monoclinic YMg9Au3 in C2/m by r2SCAN meta-GGA → interband ε2 (3 eV) 8.8, interband ε2 (5 eV) 3.1
orthorhombic BiBr2F in Immm by r2SCAN + spin-orbit coupling → r2SCAN gap with the coupling 2.17 eV
RbLiNpBr5 in C2/c by r2SCAN+U → band centre from the valence band top (filled shells, Br 4p) -2.31 eV
tetragonal potassium tetraperoxochromate(V) in I-42m by r2SCAN shifted to the HSE06 gap → refractive index at long wavelengths 1.77, electronic permittivity 3.12, refractive index at 589 nm 1.81, birefringence at long wavelengths 0.036, birefringence at 589 nm 0.032, Abbe number 25 [lab value: refractive index = 1.774 (powder, at 589 nm, in the basal plane, grain immersion in white light)]
tetragonal YZr2In in P4/mmm by r2SCAN meta-GGA → field gradient Vzz (Y) 2.14 ×10²¹ V/m², field gradient's asymmetry (Y) 0.00, field gradient Vzz (Zr) -1.55 ×10²¹ V/m², field gradient's asymmetry (Zr) 0.91, quadrupole coupling size (Zr) 6.62 MHz, highest NQR line (Zr) 1.78 MHz
orthorhombic MnCo3Ga2 in Cmmm by r2SCAN meta-GGA → plasma frequency 2.87 eV, rms Fermi velocity 2.87 ×10⁵ m/s, resistivity times mean free path 19.3 ×10⁻¹⁶ Ω m², lowest plasma frequency 1.28 eV, highest plasma frequency 3.70 eV, resistivity times mean free path along best axis 12.6 ×10⁻¹⁶ Ω m²
cubic AuCdSb in F-43m by r2SCAN meta-GGA → states at Fermi level with spin-orbit coupling 0.25 per eV per atom
Nb in Im-3m by r2SCAN meta-GGA → interband ε2 (3 eV) 19, interband ε2 (5 eV) 21
SrAu3Bi3 in P63/m by r2SCAN+rVV10 → reflectance (450 nm) 57 %, reflectance (550 nm) 56 %, reflectance (633 nm) 59 %, reflectance (650 nm) 58 %
orthorhombic Er2(SO4)3 in Pbcn by r2SCAN meta-GGA → nearest neighbours (S–O) 1.47 Å, nearest neighbours (Er–O) 2.19 Å
orthorhombic SrPd3Sn in Imma by r2SCAN meta-GGA → nearest neighbours (Pd–Sn) 2.63 Å, nearest neighbours (Sr–Pd) 3.28 Å
rhombohedral Rh3Ga2S2 in R-3m by r2SCAN meta-GGA (remark: metallic, and in good metals electrons carry most of the heat) → bulk over shear modulus 1.99, longitudinal sound speed 5.21 km/s, transverse sound speed 2.86 km/s, mean sound speed 3.19 km/s, Debye temperature 377 K, minimum lattice thermal conductivity 0.96 W/(m K)
tetragonal Mg4Pd15Sb in P4/mmm, 121Sb Mössbauer parameters by r2SCAN meta-GGA → isomer shift against InSb (Sb) 0.20 mm/s, quadrupole coupling (Sb) -0.61 mm/s, field gradient Vzz (Sb) 1.38 ×10²¹ V/m², field gradient's asymmetry (Sb) 0.00
orthorhombic LiCuNpO4 in Imma, 237Np Mössbauer parameters by r2SCAN meta-GGA → isomer shift against NpAl2 (Np) -46 mm/s
orthorhombic In2GeS4 in Pnma by r2SCAN meta-GGA → gap slope with pressure 95.4 meV/GPa, theoretical gap slope with log volume -4.09 eV, theoretical least direct gap slope with log volume -4.09 eV, hydrostatic bulk modulus 42.9 GPa
orthorhombic Sr2NiIrIn4 in Amm2 by r2SCAN meta-GGA → absorption of a small sphere in water (400 to 700 nm) 20 μm²/μm³, absorption of a small sphere in water (700 to 1350 nm) 6.3 μm²/μm³
orthorhombic Ti2Rh3Ir3 in Pmmm by r2SCAN meta-GGA → field gradient Vzz (Ti) 0.56 ×10²¹ V/m², field gradient's asymmetry (Ti) 0.97, quadrupole coupling size (Ti) 3.33 MHz, highest NQR line (Ti) 0.642 MHz
monoclinic Ag3FeF7 in Cm by HSE06 hybrid DFT → theoretical least direct gap 1.00 eV
orthorhombic KAgZrSe3 in Cmcm by r2SCAN+rVV10 → mean Bader charge (K) 0.82 e, mean Bader charge (Ag) 0.14 e, mean Bader charge (Zr) 2.05 e, mean Bader charge (Se) -1.00 e
tetragonal SrZnGe3 in I4mm by r2SCAN meta-GGA → absorption of a small sphere in water (400 to 700 nm) 12 μm²/μm³, absorption of a small sphere in water (700 to 1350 nm) 3.4 μm²/μm³
tetragonal YNbRu2 in P4/mmm by r2SCAN meta-GGA (remark: metallic, and in good metals electrons carry most of the heat) → bulk over shear modulus 2.42, longitudinal sound speed 5.36 km/s, transverse sound speed 2.77 km/s, mean sound speed 3.10 km/s, Debye temperature 354 K, minimum lattice thermal conductivity 0.89 W/(m K)
monoclinic CeSc2I6 in C2/m by r2SCAN+rVV10 → hole density of states mass 8.7 m_e, effective density of valence states at 300 K 6.5e+20 per cm³, distance to the next valence band of its spin 0.01 eV
hexagonal HfSbH in P-6m2 by r2SCAN meta-GGA → distance to the next valence band 0.29 eV
Rh2ZnAl8 in C2/m by r2SCAN meta-GGA → mean interband ε2 from 800 to 2500 nm 39
trigonal Ra3EuTa2O9 in P-3m1 by r2SCAN meta-GGA → site moments (Eu) 6.52 μB, site moments (Ta) 0.04 μB
monoclinic Co3(C4O4)2(OH)2 in C2/m by r2SCAN meta-GGA → electrons per atom (filled shells, O 2p) 4.8, band centre from the valence band top (filled shells, O 2p) -5.62 eV
tetragonal Zr4AlGe in I422 by r2SCAN meta-GGA → plasma frequency 3.17 eV, rms Fermi velocity 3.22 ×10⁵ m/s, resistivity times mean free path 16.5 ×10⁻¹⁶ Ω m², lowest plasma frequency 3.14 eV, highest plasma frequency 3.25 eV, resistivity times mean free path along best axis 16.5 ×10⁻¹⁶ Ω m²
orthorhombic LaNiIr in Imma by r2SCAN meta-GGA → mean Bader basin volume (La) 18.8 Å³, mean Bader basin volume (Ni) 13.6 Å³, mean Bader basin volume (Ir) 20.4 Å³
tetragonal Zr(IO3)4 in P4/n by r2SCAN+rVV10 → mean Bader charge (Zr) 2.76 e, mean Bader charge (I) 2.74 e, mean Bader charge (O) -1.14 e
monoclinic Cs6H3IBr2 in C2/m by r2SCAN+rVV10 → mean Bader charge (Cs) 0.79 e, mean Bader charge (H) -0.77 e, mean Bader charge (I) -0.79 e, mean Bader charge (Br) -0.83 e
ScAlGe2 in I4/mmm by r2SCAN meta-GGA → plasma frequency 4.38 eV, rms Fermi velocity 6.53 ×10⁵ m/s, resistivity times mean free path 19.2 ×10⁻¹⁶ Ω m², lowest plasma frequency 3.83 eV, highest plasma frequency 4.63 eV, resistivity times mean free path along best axis 18.5 ×10⁻¹⁶ Ω m²
hexagonal MgMn3Ru3P4 in P-6m2 by r2SCAN meta-GGA → mean Bader basin volume (Mg) 5.5 Å³, mean Bader basin volume (Mn) 10.1 Å³, mean Bader basin volume (Ru) 16.3 Å³, mean Bader basin volume (P) 16.0 Å³